With r2SCAN, we obtain for MgGa2Ge2O8 (No. 147) an electronic part of the relative permittivity at the r²SCAN level of 3.04.

Calculations on AuTeSe (P2/c) with r²SCAN+rVV10, from the optical spectrum yield a Drude plasma frequency of 1.54 eV.

With r2SCAN, we obtain for KLaGeS4 (No. 4) a volumetric mass density of 3.32 g/cm3, an E_hull (compound itself excluded from the hull) of -34 meV per atom and an E_coh of 4.43 eV/atom.

With r2SCAN, we obtain for BaZn2Ge2 (I4/mmm) an enthalpy of formation of -0.45 eV/atom.

Calculations on ZrSnS3 (No. 62) with self-consistent phonons (a learned potential corrected by r²SCAN+rVV10, on DFT's structure as the potential relaxed it when warm) yield a volume at 300 K from SCPH with an r2SCAN-corrected machine-learned potential of 24.25 Å³/atom and a σ^A (300 K, SCPH, r²SCAN+rVV10-corrected ML potential) of 0.24. As measured, it has a volume of 23.63 Å³/atom (295 K, diffraction).

With PBEsol with the coupling to phonons, we obtain for ZrBeB (P63/mmc) a Sommerfeld coefficient of 3.87 mJ/(mol K²).

With r²SCAN+D4 with independent particles and r²SCAN+D4's gap, where absorption reaches 1 per μm, we obtain for Lu2C3Cl2 (No. 139) (remark: by direct transitions alone, 0.86 eV above the indirect gap) an E(α = 1 μm⁻¹) of 1.05 eV.

With r²SCAN+rVV10, we obtain for Bi2OS2 (No. 129) an average volume per atom of 21.7 Å³/atom.